Formula  Space group  System  Method  Volume [A^3/atom]  measured
SnPtS4  C2/m  -2% isotropic strain within the (100) plane  PBE+D3(BJ)  20.2  -
cubic perovskite potassium niobate  -  -  LAK  13.0  KNbO3 (P4mm): volume = 12.98 Å³/atom (diffraction)
ordered InP0.5As0.5  P3m1  -  PBEsol  26.8  -
YScAlN3  Imm2  -  PBEsol  11.4  -
NdFe4Sn2  I4/mcm  -  PBE  17.8  -
TaWS2Se2  P3m1  +1.5% biaxial strain in the (0001) plane  PBE+D3(BJ)  19.8  -
ZrWC2  P-6m2  under uniaxial strain of -1.2% in the [1-100] direction  SevenNet-0 (machine-learned potential)  11.8  -
ordered GaSb0.5As0.5  P-4m2  +3% isotropic strain within the (100) plane  LDA  26.0  -
Zr2Mo3C3Sn2  P3m1  -  rev-vdW-DF2  18.0  -
V4CN3  Cmmm  -  PBEsol  8.5  -
Sc2InGaN4  P2/m  -  PBE  11.5  -
AuCu3  P-6m2  -  AM05  13.1  AuCu3 (Pm-3m): volume = 13.08 Å³/atom (diffraction)